DFT results

formula & space group & case & theory & remark & result & experimental value \\
\hline
C15 TaCo2 & Fd-3m & - & PBE & - & density of states N(E) averaged over approximately E_F ± 0.4 eV 1.436 states/eV per atom; spin polarisation of the electronic states near the Fermi level -14.34 %; maximum atom-resolved spin moment 0.393 μB & - \\
Si₅CGe₄ & Imm2 & substitutional Bi impurity at the Ge site (site 1 of 2), 25% Bi doping & LDA & - & theoretical HOMO-LUMO gap 0.000 eV & - \\
wurtzite InAs & P63mc & (10-10) surface, 14.9 Å film & PBEsol & - & ionization potential 4.85 eV & InAs (F-43m): ionisation energy 5.31 eV (photothreshold) \\
Th₄Al₇Zn & C222₁ & intermediate pair & r2SCAN & - & minimum Zn–Zn separation 4.914 angstrom & - \\
PdPb₂Sn₂ & P2/c & - & PET-MAD-S 1.6 (machine-learned potential) & without LO-TO splitting & top zone-centre optical mode 142 1/cm & - \\
Al8As7P & P3m1 & - & PBEsol & - & formation energy per atom -0.45 eV per atom & - \\
TaGe2 & P6222 & - & PBE & - & volume 16.4 Å³/atom & volume 15.79 Å³/atom (diffraction) \\
InGa₂Sb₃Te₉ & - & atomically thin sheet & PBEsol & doubtful: the cell and its end members may not have kept one structure & mixing energy relative to isostructural InSbTe₃ and GaSbTe₃ sheets 1.153 meV per atom & - \\
L12 Fe3Pt & Pm-3m & (111) surface, 4.2 Å film & WC & - & magnetic moment 2.22 Bohr magnetons per atom & - \\
Hf₂Zr₂C₃N & R3m & neutral C vacancy (next to 6 Hf), vs. pure elements, 32 atoms/cell & LAK & doubtful: it includes the strain energy of another functional's geometry & formation energy 2.33 eV & - \\
NiCu4 & R-3m & (10-11) surface, 6.5 Å film & PBEsol & - & density of states N(E) averaged over approximately E_F ± 0.2 eV 0.596 states/eV per atom & - \\
GeSi₂N₄ & P2₁/m & (0 1 0)-oriented surface, 5.9 Å thick & HSE06 & - & theoretical E_g (direct) 2.945 eV & - \\
IrPtSi2 & P21/m & (010) surface, 7.1 Å film & SCAN & doubtful: it includes the strain energy of another functional's geometry & surface energy γ 2.15 J m⁻² & - \\
Si2GeSn & Pm & Pb substituting for Sn (next to 1 Ge and 3 Si), under +1.5% of biaxial strain in the (010) plane ({11-20} on the underlying hexagonal axes), 1 in 8 & PBE & - & a 7.239 angstrom; unit cell dimension b 4.098 angstrom; unit cell dimension c 7.274 angstrom; average of the 4 shortest interatomic distances from the doping site 2.677 angstrom; relative variation of the volume per atom 0.257 % & - \\
PdPb₄ & Ccce & - & PBEsol & - & density ρ 11.56 g/cm3; mean nearest-neighbor separation 2.863 angstrom; a 6.709 angstrom; unit cell dimension b 12.20 angstrom; unit cell dimension c 6.568 angstrom; Pd–neighbour distance averaged over the 8 closest atoms 2.883 angstrom & - \\
ordered MgS₀.₅Se₀.₅ & R3̄m & (112̄0)-oriented surface, 5.6 Å thick & PBEsol & - & surface energy γ 1.03 J m⁻² & - \\